[DFT (r2SCAN)] rhombohedral Li2BiNbO6 (R-3): elastic stiffness c13 = 98.71 GPa, elastic stiffness c33 = 227.7 GPa, elastic stiffness c44 = 98.90 GPa, Poisson's ratio from the Hill-averaged bulk and shear moduli = 0.242, longitudinal wave velocity of the polycrystalline aggregate = 6.372 km/s, transverse acoustic velocity v_T in polycrystalline form = 3.716 km/s
[DFT (LDA)] NiBr3 (R-3): atomic volume = 23 Å^3/atom
[DFT (PBEsol)] tetragonal Sr2Mn2ZnAs3 (I4mm) (remark: not the ground state): D_calc = 5.567 g/cm^3, nearest-neighbor distance averaged over all atoms = 2.699 Å, unit-cell edge length a = 3.953 Å, lattice parameter c = 21.96 Å, As-site bond distance averaged over the first neighbor shell = 2.861 Å
[DFT (PBEsol)] SnZrO3 (Pm-3m): atomic volume = 14 Å^3/atom
[DFT (r2SCAN)] rhombohedral ordered Mg0.8Zn0.2O (R-3m), +3% biaxial strain in the (10-10) plane: orientationally averaged effective hole mass (harmonic average) = 1.254 m_e
[DFT (PBE)] cubic hafnium(IV) nitride, -1% biaxial strain in the (111) plane: unit-cell edge length a = 6.683 Å, D_calc = 13.16 g/cm^3, nearest-neighbor distance averaged over all atoms = 2.201 Å, minimum distance from N to its nearest neighbors = 2.200 Å, longest N–neighbour distance in the first coordination sphere = 2.602 Å, (111) out-of-plane strain = 0.757 %; vs experimental value: unstrained Hf3N4 (I-43d): a = 6.702 Å (powder); unstrained Hf3N4 (cubic (c-Hf3N4), I-43d): density = 13.06 g/cm³
[DFT (PBEsol)] fluorite-type strontium fluoride, +1% biaxial strain in the (110) plane: atomic volume = 16 Å^3/atom; vs experimental value: unstrained SrF2 (Fm-3m): volume = 15.54 Å³/atom (diffraction)
[TPSS] Sn3GeO8 (Immm), +1% biaxial strain in the (100) plane: average electron effective mass = 0.19 m_e
[SCAN] Cd5S2Se2Te (I-4m2): computed lowest direct bandgap = 0.797 eV
[DFT (PBE)] trigonal HfSiC2 (P3m1), -1.5% biaxial strain in the (11-20) plane, other dimensions held: energy difference ΔE with respect to the unstrained lattice = 7.812 meV atom⁻¹, average of the two in-plane principal stresses (tension taken as positive) = -6.451 GPa
[DFT (r2SCAN)] AlB2As3 (P3m1): bulk modulus = 105 GPa
[SevenNet-l3i5 (machine-learned potential)] HfZr3O8 (Immm) (remark: without LO-TO splitting): highest optical phonon frequency at Γ = 752 cm^-1
[DFT (PBEsol)] PbSO4, sheet: computed electronic band gap = 3.9 eV
[revTPSS] rhombohedral TiMo (R-3m), at 1.5 GPa: average DOS within approximately ±0.2 eV of the Fermi level = 1.223 states/eV per atom, average Fermi velocity = 4.164 10⁵ m/s
[MACE-MPA-0 (machine-learned potential)] rhombohedral ordered Cd0.5Hg0.5S0.5Te0.5 (R3m): G_Hill = 13.13 GPa, aggregate Young's modulus Y (VRH) = 35.28 GPa, elastic stiffness c11 = 61.12 GPa, elastic stiffness c12 = 29.28 GPa, elastic stiffness c13 = 24.22 GPa, elastic stiffness c33 = 60.67 GPa
[DFT (PBEsol)] monoclinic MgScGaSnN4 (Pm) (remark: doubtful): average ε_∞ = 6.372